Simulation summary

At the MACE-MPA-0 (machine-learned potential) level, Sr5Sb3O12 (space group P-1) (-1.6% uniaxial strain along [010]) shows a volume of 14.7 Å³/atom. According to GGA-PBEsol, cubic ruthenium aluminide (RuAl) (space group Pm-3m) (keeping the NiAl lattice) has a bulk modulus of 359 GPa. In the lab, unstrained RuAl (Pm-3m) shows a bulk modulus of 208 GPa (polycrystal, experimental column of Table 8). At the PET-OMAD-S (machine-learned potential) level, tetragonal Hf₂MoNb₂N₅ (space group I4mm) shows a lowest optical phonon at the zone centre (negative if imaginary) of -85.90 cm⁻¹. According to PET-OMAD-S (machine-learned potential), trigonal SnTi₃C₂Ge₂ (space group P3m1) has a lowest optical phonon at the zone centre (negative if imaginary) of -90.10 cm⁻¹. According to r²SCAN, anhydrite II (calcium sulfate) has an electron effective mass of 0.52 m_e. According to GGA-PBE, monoclinic CoAgAl (space group Pm) (at 2.5 GPa) has a density of states within about 0.4 eV of the Fermi level of 0.892 states/eV per atom, a spin polarisation near the Fermi level of -54.29 % and a largest spin moment on one atom of 1.084 μB. At the GGA-PBE level, trigonal PbSi₅C₅Sn (space group P3) shows a formation energy of 0.35 eV/atom. According to GGA-PBEsol, rhombohedral SnSi₄C₅ (space group R3m) (ε_biax = +3.6% in the (11-20) plane) has an electron effective mass of 0.37 m_e. According to WC, gallium nitride (GaN) (uniaxial strain ∥ [1-100]: +1%) has a volume of 11.5 Å³/atom. In experiments on unstrained GaN (P63mc), the volume is 11.52 Å³/atom (diffraction). At the revTPSS level, rhombohedral Hf₂CO (space group R-3m) shows a density of states within about 0.2 eV of the Fermi level of 0.261 states/eV per atom and a mean Fermi velocity of 7.307 10⁵ m/s. According to GFN1-xTB (tight binding), hcp Ir (space group P63/mmc) has a lowest optical phonon at the zone centre (negative if imaginary) of 65.03 cm⁻¹. According to r²SCAN, monoclinic HfO2 (space group P21/c) (+1.2% biaxial strain in the (001) plane) has a lattice constant a of 5.154 Å, a lattice constant b of 5.221 Å, a lattice constant c of 5.220 Å, a density of 10.11 g/cm³, a mean distance to the nearest neighbour of 2.084 Å and a shortest distance from Hf to its first shell of neighbours of 2.055 Å. In the lab, HfO2 (P21/c) shows a = 5.116, b = 5.172, c = 5.295 Å (on the paper's own axes). In the lab, unstrained HfO2 (monoclinic, baddeleyite type, P21/c) shows a density of 10.108 g/cm³ (298 K, X-ray density). According to GGA-PBE, tetragonal HfZr₃O₈ (space group I-42m) (ε_biax = +0.8% in the (110) plane) has a strain normal to the (110) plane of -0.687 %. At the r²SCAN level, trigonal Rb₂Sc₂Cr₂O₇ (space group P-3m1) shows a magnetic moment of 0.46 μB/atom. According to GGA-PBEsol, LaGaO3 (space group I4/mcm) has a volume of 11.6 Å³/atom. When LaGaO3 (Pnma) is measured, the volume is 11.74 Å³/atom (diffraction). At the MACE-MPA-0 (machine-learned potential) level, orthorhombic Hf₃MoN₂ (space group Imm2) shows a formation energy of -1.07 eV/atom.